Calculated properties

Within B3LYP, Tl3ClBr2 [P-6m2, no. 187] (-2.4% biaxial strain in the (0001) plane, indexed on the ordered cell) is found to have a calculated width of the largest electronic gap close to E_F of 3.339 eV and a calculated HOMO-LUMO energy gap ΔE_HL of 3.339 eV.
A (101)-oriented surface of copper monoxide [P42/mmc, no. 131] (d_slab = 5.0 Å) was studied in DFT (LDA), where its calculated electronic band gap equals 0.00 eV.
Within PET-OMat-S (machine-learned potential), Ag substituting for Cd (next to 4 Se) in Cd5Se4Te [Cm] (1 in 15) is found to have a substitution energy E_sub of 1.30 eV.
A Li atom occupying a Mg lattice site (next to 4 In and 8 Mg) in Mg6AgIn [P4/mmm, no. 123] (1-in-24 replacement) was studied in DFT-PBE, where its lattice parameter along the a axis equals 4.407 angstrom, its c-axis length equals 8.828 angstrom, its mean dopant–neighbour distance over the 12 closest atoms equals 3.143 angstrom and its relative change in volume per atom equals -0.603 %.
A (11-20)-oriented surface of HfTa [R-3m, no. 166] (d_slab = 9.1 Å) was studied in PET-MAD-S 1.6 (machine-learned potential), where its surface energy per unit area equals 2.16 J/m^2.
A (11-20)-oriented surface of GeBiTe2 [R-3m, no. 166] (d_slab = 8.3 Å) was studied in DFT-PBEsol (remark: doubtful), where its electronic DOS in a window of about ±0.2 eV centered on the Fermi energy equals 0.470 states/eV per atom.
PbSi3C2Ge2 [Pm, no. 6] was studied in RPBE (remark: doubtful: it includes the strain energy of another functional's geometry), where its ΔE_f equals 0.42 eV per atom.
The (11-20) surface of PbMgSe2 [R-3m] (8.1 Å film) was studied in SCAN, where its electron affinity (EA) equals 3.31 eV.
Within DFT-PBEsol, Y substituting for Ga in α-Ga2O3 [R-3c] (1 in 16) is found to have a substitution energy E_sub of -3.23 eV.
A neutral In antisite on the Sr site (6-fold site) in Sr11In3Al4 [Fm-3m, no. 225] (36-atom supercell, referenced to the pure elements) was studied in SevenNet-l3i5 (machine-learned potential), where its ΔE_f equals 0.53 eV.
Within PET-MAD-S 1.6 (machine-learned potential), AlInN2 [P4/mmm, no. 123] is found to have a mean atomic volume of 10.6 A^3/atom.
A (100)-oriented surface of HfZrN2 [Pmmn, no. 59] (d_slab = 9.4 Å) was studied in DFT-PBE (remark: doubtful: it includes the strain energy of another functional's geometry), where its surface energy per unit area equals 2.55 J/m^2.
Cd6S3Te2Se [P31m, no. 157] was studied in PET-OMat-S (machine-learned potential), where its B_0 equals 44 GPa.
A Ta atom occupying a Pb lattice site in PbSi3C4 [P3m1, no. 156] (1-in-4 replacement) was studied in DFT-PBE, where its calculated width of the largest electronic gap close to E_F equals 0.780 eV and its calculated HOMO-LUMO energy gap ΔE_HL equals 0.000 eV.
An ultrathin sheet of 1T-stannic selenide [P-3m1, no. 164] (4L) was studied in r2SCAN+rVV10, where its valence band maximum below the vacuum level equals 6.18 eV.
Within DFT-PBEsol, a neutral O vacancy (site 1 of 3) in Ba2In2O5 [Ima2] (36-atom cell) is found to have a calculated width of the largest electronic gap close to E_F of 1.432 eV and a calculated HOMO-LUMO energy gap ΔE_HL of 1.432 eV. When Ba2In2O5 (Ima2) is measured, the optical gap is 2.94 eV (at an unstated temperature, by diffuse reflectance spectroscopy, on a polycrystal).
mercury(II) sulfate [Pmn21, no. 31] was studied in PBE+D3(BJ), where its lattice parameter along the a axis equals 6.616 angstrom, its unit-cell edge length b equals 4.860 angstrom, its c-axis length equals 4.912 angstrom, its calculated density equals 6.238 g/cm³, its ⟨d_NN⟩ equals 1.620 angstrom and its average interlayer spacing equals 4.860 angstrom. As measured, it has a = 6.572, b = 4.778, c = 4.812 Å (diffraction, on the paper's own axes) and a density of 6.47 g/cm³ (rhombic, 293 K).
A (110)-oriented surface of Hf6C5 [C2/m, no. 12] (d_slab = 14.0 Å) was studied in PET-OMAD-S (machine-learned potential), where its surface energy per unit area equals 2.60 J/m^2.
Within SevenNet-0 (machine-learned potential), MnFeNi2 [Pmmm, no. 47] (remark: not the ground state) is found to have a ΔE_f of 0.01 eV per atom.
A (11-20)-oriented surface of LaBiS3 [P3m1, no. 156] (d_slab = 4.6 Å) was studied in LAK, where its electron affinity (EA) equals 3.79 eV.
An ultrathin sheet of MoSeTe [P-3m1, no. 164] (3L) was studied in HSE06@PBE (remark: doubtful), where its electron affinity (EA) equals 3.37 eV.
zinc tin trioxide [Ibam, no. 72] was studied in DFT-PBE, where its mean atomic volume equals 17.8 A^3/atom.
Within HSE06@PBE, an ultrathin sheet of Ge5SiP6 [Cm, no. 8] (1-layer-thick film) is found to have an electron affinity (EA) of 3.64 eV.
Within DFT-PBE, Sb substituting for Sn in SnGeSTe [R3m] (1 in 7) is found to have a lattice parameter along the a axis of 4.185 angstrom, a c-axis length of 21.27 angstrom, a mean dopant–neighbour distance over the 3 closest atoms of 2.668 angstrom and a relative change in volume per atom of -0.243 %.
Within SCAN, a (100)-oriented surface of Sn2SSe [Pmn21, no. 31] (d_slab = 8.2 Å) is found to have an electron affinity (EA) of 4.12 eV.
Within DFT-PBE, AuCuSn2 [P-3m1, no. 164] is found to have an electronic DOS in a window of about ±0.2 eV centered on the Fermi energy of 0.319 states/eV per atom and an average electron speed at the Fermi level of 11.34 10⁵ m/s.
A (010)-oriented surface of In2Ga2AlAs5 [Cm, no. 8] (d_slab = 6.1 Å) was studied in DFT (LDA), where its surface energy per unit area equals 0.78 J/m^2.
A (11-20)-oriented surface of GaAl3N3P [P3m1, no. 156] (d_slab = 4.9 Å) was studied in DFT-PBE, where its surface energy per unit area equals 1.12 J/m^2.
Within optB88-vdW, antimony oxysulfide [C2/m, no. 12] is found to have a direction-averaged hole mass m_h (harmonic mean) of 1.429 mₑ.
Within DFT-PBEsol, a (10-10)-oriented surface of trilithium nitride [P6/mmm, no. 191] (d_slab = 15.6 Å) is found to have a surface energy per unit area of 0.56 J/m^2.
A (100)-oriented surface of Zn5S2Se2Te [Imm2, no. 44] (d_slab = 8.0 Å) was studied in HSE03, where its electron affinity (EA) equals 3.32 eV.
Sc3Al2N5 [I4/mmm] was studied in DFT (r2SCAN), where its lattice parameter along the a axis equals 3.093 angstrom, its c-axis length equals 21.65 angstrom, its calculated density equals 4.152 g/cm³, its ⟨d_NN⟩ equals 2.109 angstrom and its average distance from Al to its 6 nearest neighbors equals 2.160 angstrom.